{"compound": "Ge2Au2Te5", "space_group": "P-3m1, #164", "method": "r²SCAN", "theoretical electronic band gap [eV]": 0.0}
{"compound": "ordered Sn0.125Si0.875C", "space_group": "P3m1, #156", "method": "HSE06@PBE", "theoretical electronic band gap [eV]": 1.8}
{"compound": "rutile GeO2", "system": "+2.25% isotropic strain within the (110) plane", "method": "PBEsol", "theoretical electronic band gap [eV]": 0.6, "observed": "unstrained GeO2 (rutile, P42/mnm): band gap = 4.68 eV"}
{"compound": "Ti6AgAu", "space_group": "P4/mmm", "system": "P4/mmm order with 33% unlike pairs", "method": "WC", "theoretical electronic band gap [eV]": 0.0}
{"compound": "LiICl2", "space_group": "R-3m, #166", "system": "at 3 GPa", "method": "PBE+D3(BJ)", "theoretical electronic band gap [eV]": 1.1}
{"compound": "Mg2Ge2N3Cl3", "space_group": "R3, #146", "system": "at the lattice parameters of Cd2Ge2N3Cl3", "method": "HSE06@PBE", "theoretical electronic band gap [eV]": 2.6}
{"compound": "SnSi3CGe3", "space_group": "Cm, #8", "method": "PBE", "theoretical electronic band gap [eV]": 0.0}
{"compound": "Ge4SSe3", "space_group": "Pm", "method": "GW (G₀W₀@PBE)", "theoretical electronic band gap [eV]": 1.3, "observed": "GeS0.25Se0.75 (alloy, Pnma): band gap = 1.27 eV (nanostructure, diffuse reflectance)"}